Calculated properties

With PET-OMAD-S (machine-learned potential), we obtain for RuNbSb [#216] (lattice parameters set to NbFeSb values) a lowest optical phonon at the zone centre (negative if imaginary) of 234.6 cm⁻¹. With PET-OMAD-S (machine-learned potential), we obtain for TiMgS3 [#148] a shear modulus (Hill average) of 31.21 GPa, a Young's modulus (Hill average) of 82.45 GPa, an elastic constant C11 of 121.0 GPa, an elastic constant C12 of 58.08 GPa, an elastic constant C13 of 54.94 GPa and an elastic constant C33 of 113.5 GPa. Calculations on AlRhRuTa [#99] with GGA-PBEsol yield an energy of formation of -0.7 eV per atom. Calculations on B2 nickel monoaluminide [#221] with GGA-PBEsol yield a density of states within about 0.4 eV of the Fermi level of 0.440 states/eV per atom, a shear modulus (Hill average) of 80.70 GPa, a Young's modulus (Hill average) of 209.6 GPa, an elastic constant C11 of 227.3 GPa, an elastic constant C12 of 146.6 GPa and an elastic constant C44 of 127.9 GPa. Measurements on NiAl (Pm-3m) find a shear modulus of 71.5 GPa (polycrystal, 295 K), a Young's modulus of 184 GPa (single crystal, aggregate average of measured single-crystal constants), a C11 of 199 GPa, a C12 of 143.2 GPa (single crystal) and a C44 of 116.8 GPa (single crystal). With GGA-PBEsol, we obtain for BaAlGeH [P3m1] (+2% biaxial strain in the (0001) plane) a mean electron mass of 0.25 electron masses. With revPBE, we obtain for B2 ZnCu a computed band gap of 0.0 eV. Measurements on it find a band gap of 0 eV (metallic, no gap). Calculations on rocksalt yttrium monoantimonide [#225] with GGA-PBEsol yield a shear modulus (Hill average) of 36.69 GPa, a Young's modulus (Hill average) of 92.72 GPa, an elastic constant C11 of 161.2 GPa, an elastic constant C12 of 17.48 GPa, an elastic constant C44 of 22.56 GPa and a Poisson's ratio (Hill average) of 0.264. Calculations on cubic indium mononitride with GGA-PBEsol yield a Poisson's ratio (Hill average) of 0.327, a longitudinal speed of sound in a polycrystal of 5.458 km/s, a transverse speed of sound in a polycrystal of 2.767 km/s and an elastic Debye temperature of 370.2 K. As measured, InN (P63mc) has a Debye temperature of 660 K (298 K). With r²SCAN, we obtain for Sn2AuAg [#164] a lowest optical phonon at the zone centre (negative if imaginary) of 62.71 cm⁻¹. Calculations on α-elemental magnesium with r²SCAN yield a volume of 23 Å³ per atom. As measured, it has a volume of 23.24 Å³/atom (diffraction). With revPBE+SOC, we obtain for MoNi [#221] a computed band gap of 0.0 eV. Calculations on wurtzite lithium iodide with PET-OMAD-S (machine-learned potential) yield a bulk modulus of 14 GPa. In experiments on LiI (NaCl type, Fm-3m), the bulk modulus is 18.8 GPa. Calculations on Cr3Si-type IrMo3 (lattice parameters set to Nb3Ir values) with GGA-PBEsol (remark: without LO-TO splitting) yield a top optical phonon of 204 cm⁻¹. Calculations on cuprite (red copper oxide) ((001) plane strained biaxially by +1%) with GGA-PBEsol yield a mean electron mass of 0.94 electron masses. In the lab, unstrained Cu2O (Pn-3m) shows an electron mass of 0.99 m_e. Calculations on PtLi [#187] with PET-OMat-S (machine-learned potential) (remark: without LO-TO splitting) yield a top optical phonon of 415 cm⁻¹. With GGA-PBEsol, we obtain for ordered In0.5Ga0.25Al0.25As [#111] an elastic constant C33 of 91.92 GPa, an elastic constant C44 of 42.30 GPa, a Poisson's ratio (Hill average) of 0.279, a Vickers hardness (empirical estimate) of 4.918 GPa, a longitudinal speed of sound in a polycrystal of 4.553 km/s and a transverse speed of sound in a polycrystal of 2.522 km/s. Calculations on Pt5Ca [#191] with GGA-PBEsol yield a volume of 18 Å³ per atom. With PBE+D3(BJ), we obtain for AlBAs2 [#115] (under uniaxial strain of +1% in the [100] direction) a volume of 18 Å³ per atom. Calculations on zinc-blende CdSe [F-43m] (at 2 GPa) with LDA+SOC yield a computed band gap of 0.4 eV. Experimentally, CdSe (zincblende, F-43m) at ambient pressure has a band gap of 1.7 eV (300 K). With rigid-ion Morse (force field), we obtain for tetragonal germanium(IV) oxide ((100) plane strained biaxially by +1.5%) a volume of 10 Å³ per atom. Experiment gives unstrained GeO2 (P42/mnm) a volume of 9.23 Å³/atom (diffraction). Calculations on BiNiSc [#216] (lattice parameters set to YNiBi values) with HSE yield a net moment of 0.0 μB per atom. With LDA, we obtain for Cu5Ca [#191] a lowest optical phonon at the zone centre (negative if imaginary) of 103.7 cm⁻¹. With r2SCAN+rVV10, we obtain for 2H-carborundum (+1% (10-10) biaxial strain, out-of-plane dimension fixed) an energy relative to the unstrained cell of 3.632 meV/atom and a mean in-plane stress, positive in tension of 5.837 GPa. Calculations on InCuAu [#216] with GGA-PBEsol yield a lowest optical phonon at the zone centre (negative if imaginary) of 116.4 cm⁻¹.